Computed values

crystal, symmetry, system, method, calculated bandgap [eV], measured
ScBC, -, "(11-20) film, about 7 Å thick", HSE06, 0.0, -
InSb, -, "(110) surface slab, thickness t ≈ 9 Å", HSE06@PBE, 1.2, -
Hg2MgS2Se, P3m1, -, HSE06, 0.8, -
BiGaZr2, Amm2, "(010) surface plane, 7.8 Å slab", PBEsol, 0.0, -
Pb2TeS, P4/mmm, "(110) surface plane, 9.4 Å slab", HSE03, 0.5, -
Al6CoIr5, Cmmm, "(010) surface plane, 6.4 Å slab", PBE, 0.0, -
NaBiSe2, Fd-3m, "(001) surface, 9.1 Å film", HSE06@PBE, 1.8, -
InSc2N3, C2/m, "(100) surface plane, 4.8 Å slab", PBEsol, 0.0, -
PdNiLi4As4, C2/m, "(100) surface plane, 12.6 Å slab", PBEsol, 0.0, -
Ag2Mg, -, "(001) surface slab, ~10 Å slab cut parallel to {0001} of the hexagonal parent structure, with Hg occupying the outermost Ag sites", PBE, 0.0, -
In2TeS, Pmn21, -, PBE, 1.1, -
zinc-blende GaP, F-43m, "(110) surface, 15.4 Å film", PBE+D4, 1.1, "bulk GaP (zinc blende, F-43m): band gap = 2.26 eV (indirect)"
Sn2GeSeTe2, P3m1, "(11-20) surface plane, 6.4 Å slab", TPSS, 0.6, -
Ni4Ti4SiGe3, P-43m, -, PBE0, 1.6, -
PbMg2O4, Fd-3m, -, PBEsol, 0.5, -
ZrHfO4, -, "(010) surface slab, approximately 10 Å thick, indexed in the ordered unit cell, with S on the outermost O sites", HSE06@PBE, 3.7, -
GaAlTi2O6, R3, -, PBEsol, 0.0, -
HfZrSi2O8, I-4m2, -, HSE06@PBE, 7.0, -
Au, R-3m, -, PBE, 0.0, "Au (phase not stated): band gap = 0 eV (a metal, no gap)"
MoTiBa3O8, R3m, -, revPBE, 2.9, -
Mn3Si, Fm-3m, -, r2SCAN, 0.0, "band gap = 0 eV (a metal, no gap)"
CuAl, C2/m, "(100) surface plane, 4.3 Å slab", PBE, 0.0, "bulk CuAl (body-centered orthorhombic): band gap = 0 eV (metallic, no gap)"
Ni2CoSi3Ge3, Imm2, -, PBE, 0.0, -
Ni2PdPtSi2, P3m1, "(11-20) surface plane, 7.7 Å slab", r2SCAN, 0.0, -